DFT results

| crystal | space group | system | theory | remark | result | lab value |
|---|---|---|---|---|---|---|
| AgPF6 | Fm-3m | - | HSE | - | theoretical Eg^dir 5.43 eV | - |
| SrRh2Zn9 | I41/amd, no. 141 | - | r²SCAN | - | density 7.63 g/cm^3; decomposition energy (negative if stable) 5 meV per atom; E_coh 2.50 eV per atom; N(EF) 0.41 per eV per atom | - |
| Ti3TaN2 (100) | P21/m, no. 11 | - | r²SCAN | - | surface energy 3.1 J/m^2 | - |
| PbCu2SiS4 | P3221, no. 154 | - | r2SCAN+rVV10 | - | V/N 20 Å³ per atom | - |
| ZrSBr | Pmmn | - | r2SCAN+rVV10 | - | V/N 24 Å³ per atom | - |
| ScMnSi2 | Pbam, no. 55 | compare: mixture | RPBE | - | RPBE equilibrium volume 14.85 Å³ per atom; RPBE formation energy -0.615 eV per atom; largest atomic magnetic moment calculated with the RPBE functional 1.98 μB | - |
| Pt7Cd | Fm-3m, no. 225 | - | r²SCAN | - | shear modulus G 61 GPa; Young's modulus of elasticity 168 GPa | - |
| Sr2InOsO6 | P21/c | - | r²SCAN | - | maximum magnetic moment on an individual atom 1.38 μB; spontaneous magnetization 0.00 T; ferromagnetic stabilization energy relative to the lowest competing magnetic order -16 meV per magnetic atom | ordered moment 1.77 μB (for Os, by neutron diffraction) |
| GeSeS | P21/c | - | r2SCAN+rVV10 | - | bulk elastic modulus 18 GPa | - |
| Ca2AgGa (001) | Amm2, no. 38 | - | r²SCAN | on the first side of (001), N next to Ca, H to Ca and Ga | kinetic barrier to dissociation of surface-bound NH3 with the r2SCAN meta-GGA 0.88 eV; energy barrier for dissociating gaseous NH3 on the surface (r²SCAN) 0.12 eV; r2SCAN dissociative adsorption energy of NH3 (adjacent fragments) -1.30 eV; ETS for NH3 dissociation in r2SCAN 0.12 eV | - |
| Lu8AgGe3O20 | P1 | - | r²SCAN | the magnetic order is undecided | magnetization M 0.0 μB per atom | - |
| Ho2CuS (010) | Cmcm, no. 63 | - | r²SCAN | - | work function 2.8 eV | - |
| LuAgPb | P-62m | - | r2SCAN, harmonic | - | frequency of the lowest-lying optic mode at the Brillouin-zone centre (r²SCAN, imaginary taken as negative) 12 cm⁻¹; highest optical phonon frequency at the Gamma point calculated with r2SCAN without LO/TO splitting 142 cm⁻¹; lowest r2SCAN phonon frequency at zone-boundary points q = G/2 (negative if imaginary) -14 cm⁻¹; max. imag. phonon freq. (r2SCAN, listed as negative, 0 if none) -14 cm⁻¹; r²SCAN maximum phonon frequency ω_max 160 cm⁻¹ | - |
| Ca3Mg2Fe(CO3)6 | P-1, no. 2 | - | r2SCAN+U | - | maximum magnetic moment on an individual atom 3.48 μB; spontaneous magnetization 0.00 T; ferromagnetic stabilization energy relative to the lowest competing magnetic order -1 meV per magnetic atom | - |
| Ca7MgPt24O48 | Cmmm, no. 65 | - | r²SCAN | - | V/N 12 Å³ per atom | - |
| LiMn4O8 | Cm | - | r2SCAN+U | - | V/N 11 Å³ per atom | LiMn4O8 (P213): volume 10.42 Å³/atom (293 K, diffraction) |
| Lu2Te4O11 | C2/c, no. 15 | - | r²SCAN | - | theoretical VBM–CBM gap 3.8 eV | - |
| GaSb3O6 | Cmc21, no. 36 | - | r2SCAN+rVV10 | - | density 5.74 g/cm^3; decomposition energy (negative if stable) 146 meV per atom; E_coh 4.33 eV per atom | - |
| Li3GdBr6 | C2 | - | r2SCAN+rVV10 | - | bulk elastic modulus 20 GPa | - |
| Sr3Ir | P-31m, no. 162 | - | r2SCAN+rVV10 | - | shear modulus G 6 GPa; Young's modulus of elasticity 16 GPa | - |
| Zr2Fe2Ni5 | C2/m, no. 12 | - | r²SCAN | - | V/N 13 Å³ per atom | - |
| Ga4SnSb2Se (102) | I-42m, no. 121 | - | HSE06, as a correction to r2SCAN+rVV10 | - | ionisation potential at the HSE06 level 4.81 eV; electron affinity (EA) from the HSE06 hybrid functional 4.01 eV | - |
| Ca3GeH2 | Cmcm, no. 63 | - | the study of doping limits (r2SCAN, against HSE06's band edges) | - | p-type pinning level E_pin − E_VBM -0.17 eV | - |
| CoGa2O4 | Fd-3m | - | r2SCAN+U+rVV10 | - | bulk elastic modulus 201 GPa | - |
| MgCdZn2Te4 | I-4, no. 82 | - | HSE | - | theoretical VBM–CBM gap 2.2 eV | - |
| Nb2CuSi2 (121) | Immm, no. 71 | - | RPBE | on (121), O next to Nb, H to Cu and Nb | Ea(H2O(g) dissociative adsorption, RPBE) 0.03 eV; DFT-RPBE H2O dissociation barrier relative to the adsorbed molecule 0.64 eV; RPBE energy of the H2O dissociation transition state relative to the gas-phase molecule and clean surface 0.03 eV; RPBE energy of H2O fragments coadsorbed on neighboring sites -0.83 eV | - |
| MnP-type CrP (101) | Pnma, no. 62 | - | RPBE | - | adsorption energy of intact CO (RPBE) -1.41 eV | - |
| Na5TbMo4O16 (211) | I41/a, no. 88 | - | r²SCAN | 4f levels left out | E_vac − E_VBM 6.2 eV | - |
| Sr3MoO6 | R-3, no. 148 | C in an interstitial position | r2SCAN, against HSE06's band edges | - | EC − ED 0.70 eV; trap depth of the deepest defect level, relative to the nearest band edge 1.70 eV | - |
| Pd6SnSb | P4/mmm, no. 123 | C in an interstitial position | r²SCAN | - | single-atom carbon binding energy in the host -2.62 eV; relaxation volume of one C interstitial 19.6 Å³; Δμ_tot of the cell upon incorporation of a single C atom 0.00 μB | - |
| Ag8MgZn15B8O32 | I-4, no. 82 | - | r2SCANh | - | magnetization M 0.0 μB per atom | - |
| VFe6Ge | P4/mmm, no. 123 | - | r²SCAN | - | bulk elastic modulus 181 GPa | - |